First-principles data

Li$_2$Si$_3$O$_7$ [Pbcm], -1.6% [100] uniaxial strain; DD-r2SCANH; calculated E$_{gap}$: 9.85 eV
ordered Ba$_{0.5}$Sr$_{0.5}$Pb$_2$ [P2/m]; DFT-PBEsol; calculated E$_{gap}$: 0.00 eV
MnAu2Al [Pmmm]; TM; calculated E$_{gap}$: 0.00 eV
C$_6$H$_{10}$O$_3$ [P3$_2$], at 8 gigapascals; GW (G0W0@HSE06); calculated E$_{gap}$: 8.10 eV
Sn$_2$WMoS$_8$ [P3m1], -1.5% [1-100] uniaxial strain; HSE06+D3(BJ) (remark: doubtful: the step to a band edge, which was taken from another method's bands, may not hold here); calculated E$_{gap}$: 0.19 eV
InAl$_2$C [P6$_3$/mmc], at 6 gigapascals; HSEsol; calculated E$_{gap}$: 0.00 eV
Bi$_2$YInO$_6$ [Pc]; DFT-HSE06; calculated E$_{gap}$: 4.18 eV
IrIn$_4$ [Im-3m], in the FeIn$_4$ lattice; HSEsol; calculated E$_{gap}$: 0.00 eV
BaCdPt [P4/nmm]; BLYP; calculated E$_{gap}$: 0.00 eV
Rh2MnSe6 [C2/m]; AM05; calculated E$_{gap}$: 0.00 eV
high-temperature La$_2$WO$_6$, (001) plane strained biaxially by -2.25%, remaining dimensions unchanged; DFT-HSE06; calculated E$_{gap}$: 4.41 eV
GaAl$_3$As$_2$P$_2$ [Pm], -1.5% [010] uniaxial strain; HSE06@PBE; calculated E$_{gap}$: 1.97 eV
NiCu4 [P42/m], at 12 GPa; MS1; calculated E$_{gap}$: 0.00 eV [experiment: Cu0.8Ni0.2 (alloy) at ambient pressure: band gap = 0 eV (metallic, no gap)]
C$_6$N$_6$S$_3$ [P2$_1$]; rVV10; calculated E$_{gap}$: 1.14 eV
BaPdSe$_2$O$_6$ [C2/c]; DFT-HSE06; calculated E$_{gap}$: 3.42 eV [experiment: band gap = 2.15 eV (powder, diffuse reflectance absorption edge)]
InHO [P-1]; rev-vdW-DF2; calculated E$_{gap}$: 0.28 eV
Ba$_2$InO$_4$ [I4/mmm]; DFT-HSE06; calculated E$_{gap}$: 0.00 eV
Mn2Ga2Si [P-3m1], -3% biaxial strain in the (0001) plane; DFT (LDA); calculated E$_{gap}$: 0.00 eV
WCu$_3$ [Fm-3m], -3.6% (001) biaxial strain; DFT-HSE06; calculated E$_{gap}$: 0.00 eV
CrV$_2$CN$_2$ [Fmmm], +0.5% (001) biaxial strain; DFT-PBEsol; calculated E$_{gap}$: 0.00 eV
CuAl3 [Pm-3m]; WC; calculated E$_{gap}$: 0.00 eV
SnMo$_2$Se$_4$Te$_2$ [P3m1]; HSEsol; calculated E$_{gap}$: 0.00 eV
TaS$_3$ [P2$_1$/m]; HSE12s (remark: doubtful: a missing or small moment may come from starting with too little spin, or none); calculated E$_{gap}$: 0.00 eV [experiment: TaS3 (orthorhombic, C2221): band gap = 0.14 eV (Peierls (CDW) gap 2Δ, below the Peierls transition, resistivity)]
PdAl$_2$F$_5$ [P4/mmm], in the PdTl$_2$F$_5$ lattice; vdW-DF-cx; calculated E$_{gap}$: 0.00 eV
Co$_3$PtPd [R3m], ISPIN = 1; DFT-r2SCAN; calculated E$_{gap}$: 0.00 eV
Nb2S5 [Pnma]; BLYP; calculated E$_{gap}$: 0.71 eV
ZnS [P3m1], +2% (10-10) biaxial strain; HLE17; calculated E$_{gap}$: 3.09 eV [experiment: unstrained ZnS (zinc blende, F-43m): band gap = 3.7 eV]
Ag$_2$ZnSiSSe$_3$ [Cm], in the Ag$_2$CdSiSSe$_3$ lattice; DFT (LDA); calculated E$_{gap}$: 0.22 eV
C$_{14}$H$_{14}$N$_4$O$_4$ [P-1], at 0.5 gigapascals; HSEsol; calculated E$_{gap}$: 3.10 eV
CsSbN$_2$ [Fd-3m], at 2 gigapascals; LC-ωPBE; calculated E$_{gap}$: 7.42 eV
Ba$_2$RhPdSn$_4$ [Amm2], at 3 gigapascals; DFT-PBEsol; calculated E$_{gap}$: 0.00 eV
ordered Sn$_{0.5}$Si$_{2.5}$C [Pmm2], shear strain of +1.8% between the [010] and [100] directions; DFT-HSE06; calculated E$_{gap}$: 0.00 eV